According to r2SCAN, PdNi2B (#63) has a volume of 10 Å³ per atom. At the SevenNet-l3i5 (machine-learned potential) level, Sc3Y2Ga2N7 (#160) ((0001) plane strained biaxially by +1.2%) shows a volume of 12 Å³ per atom. At the SevenNet-l3i5 (machine-learned potential) level, Co2C (#58) shows a volume of 9 Å³ per atom. In the lab, it shows a volume of 9.38 Å³/atom (diffraction). At the PBEsol level, Ga2Se3S2 (#8) shows a volume of 23 Å³ per atom.